DFT results

CsCl-type AuMg (+1.2% uniaxial deformation along [001]) was studied in PET-OMat-S (machine-learned potential), where its volume equals 18 Å³ per atom. Measurements on unstrained AuMg (Pm-3m) find a volume of 17.31 Å³/atom (diffraction).
BaCaO₆Sn₂ (space group P4/mmm) was studied in HSE06@PBE, where its calculated smallest direct gap equals 3.067 eV.
Within PBE, As₄GaY₃ (space group P3m1) (at a pressure of 8 GPa) is found to have a calculated smallest direct gap of 0.212 eV.
Within PBEsol, Ga₂RuSc₄Zn (space group R3̄m) (-1.5% uniaxial deformation along [0001]) is found to have a lattice constant a of 4.637 Å, a lattice constant c of 22.26 Å, a density of 5.837 g/cm³, a mean distance to the nearest neighbour of 2.755 Å, a shortest distance from Sc to its first shell of neighbours of 2.716 Å and a longest distance from Sc to its first shell of neighbours of 3.243 Å.
GeHf₃O₈ (space group P2/m) was studied in r2SCAN, where its density equals 8.748 g/cm³, its mean distance to the nearest neighbour equals 1.994 Å, its lattice constant a equals 4.709 Å, its lattice constant b equals 3.142 Å, its lattice constant c equals 9.443 Å and its β of the conventional cell equals 90.90 °.
Within PET-OMAD-S (machine-learned potential), Li₂O₂Ta (space group P3̄m1) (strained +1.5% in shear between [010] and [100]) is found to have an energy relative to the unstrained cell of 0.216 meV/atom and a shear stress of 0.554 GPa.
Within PBE, Cs₂Te (space group Fm3̄m) is found to have a shear modulus (Hill average) of 5.32 GPa, a Young's modulus (Hill average) of 13.57 GPa, an elastic constant C11 of 16.52 GPa, an elastic constant C12 of 6.77 GPa and an elastic constant C44 of 5.65 GPa.
ThSi2 (space group Fm-3m) was studied in LDA, where its density of states within about 0.2 eV of the Fermi level equals 0.749 states/eV per atom and its energy relative to the I41/amd structure equals 868.3 meV/atom.